{"compound": "Al7Te10", "space_group": "#155", "method": "DFT (PBEsol)", "lattice constant a [Å]": 14.39, "lattice constant c [Å]": 17.87, "measured": "a = 14.395, c = 17.932 Å (crystal structure determination)"}
{"compound": "GaBP2", "space_group": "#160", "system": "neutral Cu in an interstitial position, 28-atom supercell under +1.6% (0001) biaxial strain ({111} of the parent cubic lattice), pure-element chemical potentials", "method": "MACE-MPA-0 (machine-learned potential)", "defect formation energy [eV]": 0.93}
{"compound": "hafnium monocarbide", "space_group": "#139", "method": "DFT (PBEsol)", "resistivity times mean free path, ρλ (along c) [10⁻¹⁶ Ω m²]": 28.49}
{"compound": "Bi2MnTe4", "space_group": "#166", "system": "two-dimensional crystal, 1-layer slab", "method": "rev-vdW-DF2", "ionization potential [eV]": 4.91}
{"compound": "matlockite-type BaFCl", "space_group": "P4/nmm", "system": "neutral F vacancy, 24-atom cell", "method": "r2SCAN meta-GGA", "net spin moment of the cell [μB]": 0.999, "largest spin moment on one atom [μB]": 0.031}
{"compound": "Ga2InAs2Sb (11-20)", "space_group": "#156", "system": "8.4 Å slab", "method": "DFT-LDA", "electron affinity [eV]": 4.05}
{"compound": "Rb2SBr3I3", "space_group": "#160", "system": "Sr atom occupying a Rb lattice site (site 1 of 2), 25% Sr-doped", "method": "r2SCAN meta-GGA", "remark": "doubtful", "net spin moment of the cell [μB]": 0.026, "largest spin moment on one atom [μB]": 0.008}
{"compound": "ZnNa2Se2", "space_group": "#72", "system": "N atom occupying a Se lattice site, 12.5% N-doped", "method": "PBE+D4", "net spin moment of the cell [μB]": 1, "largest spin moment on one atom [μB]": 0.868}
{"compound": "WTiGe2Si2", "space_group": "#22", "method": "r2SCAN meta-GGA", "density of states within about 0.4 eV of the Fermi level [states/eV per atom]": 0.357}
{"compound": "Na3Cl2Br", "space_group": "P-6m2", "system": "neutral Na vacancy (next to 6 Cl), 24-atom cell", "method": "r2SCAN meta-GGA", "remark": "doubtful: the moment doesn't fit the electron count, so bands are partly filled on this k-mesh", "computed widest gap near the Fermi level [eV]": 5.171, "computed gap between filled and empty levels [eV]": 0.000}
{"compound": "wurtzite Si0.5Ge0.5 (11-20)", "space_group": "#186", "system": "5.9 Å film with H-terminated surfaces", "method": "HSE06@PBE", "electron affinity [eV]": 2.66}
{"compound": "GeS", "system": "sheet", "method": "HSE06 hybrid DFT", "computed band gap [eV]": 1.84}
{"compound": "Cd2PCl", "space_group": "P3m1", "system": "Bi substituting for Cd (3-fold site), 16.7% Bi", "method": "PBE+D3(BJ)", "lattice constant a [Å]": 4.216, "lattice constant c [Å]": 7.587, "mean distance from the doped site to its 3 nearest neighbours [Å]": 2.637, "change in volume per atom [%]": 5.677}
{"compound": "Na2S3", "space_group": "Cmc21", "method": "DFT-LDA", "energy of formation [eV per atom]": -0.81, "measured": "Na2S3 (phase not stated): formation enthalpy = -103.4 kcal/mol (298 K)"}
{"compound": "NiMn", "space_group": "R-3m", "system": "(10-10) surface, 3.5 Å film", "method": "DFT (PBE)", "remark": "doubtful: it includes the strain energy of another functional's geometry", "surface energy [J/m²]": 3.13}
{"compound": "CoMgO2 (100)", "space_group": "#31", "system": "8.2 Å slab", "method": "r2SCAN meta-GGA", "remark": "not the ground state", "electron affinity [eV]": 3.10}
{"compound": "Mo2WS6", "space_group": "#8", "system": "two-dimensional crystal, 1-layer slab", "method": "DFT-LDA", "electron affinity [eV]": 4.33}
{"compound": "RuCo", "system": "film with its surfaces parallel to the (001) planes, roughly 12 Å in thickness, outermost Ru sites occupied by Al", "method": "optB88-vdW", "net moment [μB per atom]": 0.22}
{"compound": "ZrHfSi2O8", "space_group": "#82", "method": "MACE-MPA-0 (machine-learned potential)", "energy of formation [eV per atom]": -3.24}
{"compound": "PdPtW", "space_group": "#44", "method": "rev-vdW-DF2", "remark": "doubtful: it includes the strain energy of another functional's geometry", "energy of formation [eV per atom]": -0.25}
{"compound": "ordered Sc0.5Al0.5N", "space_group": "#156", "system": "Si atom occupying an Al lattice site, 16.7% Si-doped", "method": "B3LYP", "remark": "doubtful", "net spin moment of the cell [μB]": 0.111, "largest spin moment on one atom [μB]": 0.026}
{"compound": "ZnO", "space_group": "F-43m", "system": "(110) surface, 6.4 Å film", "method": "DFT (PBEsol)", "ionization potential [eV]": 6.02, "measured": "ZnO (P63mc): ionisation energy = 7.82 eV (photothreshold)"}
{"compound": "Mg3Al2S6", "space_group": "Pnnm", "method": "DFT (PBE)", "mean electron mass [electron masses]": 0.26}
{"compound": "LaFe4Sb12", "space_group": "Im-3", "method": "DFT (PBE)", "largest spin moment on one atom [μB]": 0.444}
{"compound": "strontium bromide", "space_group": "#62", "system": "neutral native Sr interstitial, 24-atom supercell, Br-rich conditions", "method": "RPBE", "remark": "doubtful: it includes the strain energy of another functional's geometry", "defect formation energy [eV]": 9.38}
{"compound": "ordered Ta0.5Nb0.5P (11-20)", "space_group": "#187", "system": "5.0 Å slab", "method": "r2SCAN meta-GGA", "density of states within about 0.2 eV of the Fermi level [states/eV per atom]": 0.879}
{"compound": "alpha-sodium metaaluminate", "system": "neutral H in an interstitial position, cell size N_atoms = 52", "method": "PBEsol+D3(BJ)", "net spin moment of the cell [μB]": 0.998, "largest spin moment on one atom [μB]": 0.309}
{"compound": "nickel monosilicide", "system": "film with its surfaces parallel to the (100) planes, roughly 8 Å in thickness, outermost Si sites occupied by Al", "method": "DFT (PBE)", "work function [eV]": 4.16}
{"compound": "potassium hydride (110)", "space_group": "#225", "system": "15.9 Å slab", "method": "LDA (VWN)", "remark": "doubtful: it includes the strain energy of another functional's geometry", "surface energy [J/m²]": 0.39}
{"compound": "ordered WGe0.5Si1.5 (010)", "space_group": "#38", "system": "4.6 Å slab", "method": "DFT (PBEsol)", "work function [eV]": 4.67}
{"compound": "AlGa2P2As (11-20)", "space_group": "#156", "system": "7.8 Å slab", "method": "DFT (PBEsol)", "surface energy [J/m²]": 0.83}
{"compound": "ScCuAsCl", "space_group": "#160", "system": "two-dimensional crystal, 1-layer slab", "method": "PBE+D3(BJ)", "net moment [μB per atom]": 0.16}